First-principles data

1. NaFeP (#129), P = 3 GPa: r2SCAN-L average DOS within approximately ±0.2 eV of the Fermi level 0.415 states/eV per atom
2. ZrAl3-type Pd3In (I4/mmm): DFT-PBEsol average DOS within approximately ±0.2 eV of the Fermi level 0.511 states/eV per atom
3. LaAg3AuSi2 (Amm2): DFT-r2SCAN (remark: doubtful: it includes the strain energy of another functional's geometry) E_form -0.39 eV per atom
4. TiPt3 (#59), using the TiAu3 cell parameters: WC (remark: doubtful: the average over energy may be far from the value at the Fermi level itself, and can even change the other way) average DOS within approximately ±0.2 eV of the Fermi level 0.564 states/eV per atom
5. Mn3N (#182), (10-10)-plane biaxial strain: +1.6%: DFT-r2SCAN average DOS within approximately ±0.2 eV of the Fermi level 0.435 states/eV per atom, highest spin moment of any atom 3.228 μ_B, ΔE vs. the undeformed cell 4.717 meV/atom, average in-plane stress (tensile positive) 4.327 GPa
6. CuInSn2O6 (R3), -4.5% uniaxial strain along [0001]: DFT-r2SCAN lattice constant a 5.458 Å, c lattice constant 14.07 Å, density 7.022 g/cm^3, average nearest-neighbor distance 2.048 Å, minimum first-shell distance around Sn 2.033 Å, maximum first-shell Sn–neighbour separation r_max 2.135 Å
7. Ti2HfVN4 (#160), (0001)-plane biaxial strain: -3%: mBEEF volume 9.4 A^3/atom
8. BaGe3O4 (#190), (10-10)-plane biaxial strain: +0.8%: DFT-PBEsol calculated VBM–CBM gap 2.11 eV
9. NaMnSi2O6 clinopyroxene, ferromagnetic configuration: DFT-HSE06 highest spin moment of any atom 3.303 μ_B
10. Ca2Ir4InGe3 (#115), uniaxial strain ε = -3.6% along [001]: DFT-r2SCAN average DOS within approximately ±0.2 eV of the Fermi level 0.415 states/eV per atom, ΔE vs. the undeformed cell 7.630 meV/atom, uniaxial stress σ (positive in tension) -3.807 GPa
11. SrHOCl (#186): MS-PBEl (remark: doubtful) reciprocal of the direction-averaged inverse hole effective mass 6.729 m0
12. BaRhO6Cl (#149): DFT-PBEsol (remark: doubtful) static relative permittivity 21.6
13. SrOs2O6 (#193): N12 volume 13.9 A^3/atom
14. MnV2S2Se2 (#12), parallel (FM) spin order: DFT-PBEsol lattice constant a 12.37 Å, b-axis lattice constant 3.183 Å, c lattice constant 5.906 Å, density 5.957 g/cm^3, average nearest-neighbor distance 2.380 Å
15. HgF (#139), P = 1.5 GPa: rev-vdW-DF2 volume 18.1 A^3/atom [experiment: HgF (I4/mmm) at ambient pressure: volume = 18.25 Å³/atom (diffraction)]
16. CoGaAl (#131), uniaxial strain ε = +2% along [001]: DFT-PBEsol average DOS within approximately ±0.2 eV of the Fermi level 0.523 states/eV per atom, ΔE vs. the undeformed cell 5.029 meV/atom, uniaxial stress σ (positive in tension) 5.431 GPa
17. MgSn2P2 (#166): DFT-HSE06 E_form -0.22 eV per atom
18. MgScAlTe4 (#82), uniaxial strain ε = -1% along [110]: GLLB-SC (remark: doubtful) reciprocal of the direction-averaged inverse hole effective mass 1.013 m0
19. Co3Ni4Pd (#10): DFT-r2SCAN average DOS within approximately ±0.2 eV of the Fermi level 0.872 states/eV per atom, spin polarization P close to the Fermi level -69.43 %, highest spin moment of any atom 2.030 μ_B
20. TaMo2 (#227): DFT-r2SCAN volume 16.9 A^3/atom
21. LaLuCl2Br4 (C2): DFT-r2SCAN reciprocal of the direction-averaged inverse hole effective mass 1.871 m0
22. Ga4NAsSb2 (P3m1): PET-OMat-S (machine-learned potential) (remark: without LO-TO splitting) top zone-centre optical mode 535 cm-1
23. CoOF (#92), spin spiral with a rotation angle of 90°: DFT-HSE06 calculated VBM–CBM gap 1.89 eV
24. LaHfSbO6 (#149), (11-20)-plane biaxial strain: +1%: DFT-HSE06 calculated minimum direct energy gap 5.249 eV, ΔE vs. the undeformed cell 1.619 meV/atom, average in-plane stress (tensile positive) 2.017 GPa
25. Cu2HgSiS4 (I-42m): DFT-r2SCAN volume 19.2 A^3/atom
26. As (R-3m): MN12-SX reciprocal of the direction-averaged inverse hole effective mass 1.091 m0 [experiment: As (orthorhombic black-phosphorus type, Cmce): hole mass = 0.4 m_e (along c, 90 K, NanoARPES)]
27. Cs2Li4MoO6 (#164): DFT-r2SCAN E_form -1.95 eV per atom
28. Cd4MgS4Te (Imm2): DFT-r2SCAN (remark: without LO-TO splitting) top zone-centre optical mode 338 cm-1
29. TiSn2S2Te2Se2 (#12): HSE06+D3(BJ) (remark: doubtful) average DOS within approximately ±0.2 eV of the Fermi level 0.130 states/eV per atom
30. CrRuFe2P4 (#6): DFT-HSE06 (remark: doubtful: it includes the strain energy of another functional's geometry) E_form -0.35 eV per atom
31. MgHg2Te3 (#164): BLYP volume 30.0 A^3/atom
32. Ni3Se (#63), using the Pd3Se cell parameters: DFT-PBEsol magnetization M 0.03 μB/atom